rhombohedral strontium manganese oxide (Sr$_{4}$MnO$_{5}$) [R3m, no. 160] | r2SCAN+U | calculated E$_{g}$^dir 1.50 eV
orthorhombic cesium metaphosphate [P2$_{1}$2$_{1}$2$_{1}$, no. 19], gap: HSE06 | the Bethe-Salpeter equation (on r2SCAN's bands) | BSE-calculated electron–hole binding energy of the lowest-lying spin-singlet exciton 1.168 eV | ΔE$_{ST}$ 245.9 meV
orthorhombic cesium gold oxide (CsAuO$_{2}$) [Cmcm, no. 63] | HSE06 | calculated bandgap 3.39 eV
cubic ordered Mg$_{0.75}$Cd$_{0.25}$S [Pm-3m, no. 221] | HSEsol | volume 18.0 Å³ per atom
tetragonal Ni$_{9}$Sn intermetallic [P4/mmm, no. 123] | r2SCAN (remark: the magnetic order is undecided) | net magnetic moment μ 0.49 Bohr magnetons per atom
Li2WO4 [I-42d] | r2SCAN | ΔH$_{f}$ -2.40 eV atom⁻¹; vs expt.: Li2WO4 (R-3): formation enthalpy = -1603 kJ/mol
tetragonal Cs$_{2}$SiH$_{2}$Br$_{4}$ [P4/mmm, no. 123] | G0W0 with the Bethe-Salpeter equation (from r2SCAN) (remark: estimated for the indirect exciton, with the direct one at 5.06 eV) | calculated optical bandgap at the G0W0/BSE level 4.84 eV
tetragonal rubidium manganese fluoride (Rb$_{4}$Mn$_{3}$F$_{11}$) [P4/mmm, no. 123] | r2SCAN+U | crystal density 3.98 g/cm³ | energy relative to competing phases 18 meV/atom | N(E$_{F}$) 0.13 per eV per atom
hexagonal thallium cadmium telluride (Tl$_{2}$Cd$_{2}$Te$_{3}$) [P6$_{3}$/mmc, no. 194] | r2SCAN | ΔH$_{f}$ -0.41 eV atom⁻¹
trigonal CaSi$_{5}$P$_{5}$F$_{2}$ [P-3m1, no. 164] | r2SCAN+rVV10 | crystal density 2.52 g/cm³ | energy relative to competing phases 28 meV/atom | E$_{coh}$ per atom 4.62 eV atom⁻¹
tetragonal strontium gallium telluride (SrGa$_{2}$Te$_{4}$) [I422, no. 97] | HSE06 | calculated bandgap 1.03 eV; vs expt.: SrGa2Te4 (I4/mcm): band gap = 0.93 eV (powder, 295 K, diffuse reflectance)
hexagonal LaAuAl intermetallic [P-62m, no. 189] | r2SCAN | volume 23.4 Å³ per atom
tetragonal NaCa$_{2}$CmTe$_{4}$ [I4/mmm, no. 139] | r2SCAN | ΔH$_{f}$ -1.70 eV atom⁻¹
chalcopyrite lithium aluminum telluride | r2SCAN | r2SCAN electronic dielectric constant 5.60
GdPd5Ag2 [Immm] | r2SCAN (remark: the magnetic order is undecided) | maximum local magnetic moment 7.00 μB | μ$_{0M}$ 0.00 T | magnitude of the spin polarisation P at the Fermi energy 0.0 % | energetic preference for ferromagnetism over the lowest-lying alternative ordering -1 meV per magnetic atom
KBeNbO₄ [#173] | r2SCANh | volume 15.5 Å³ per atom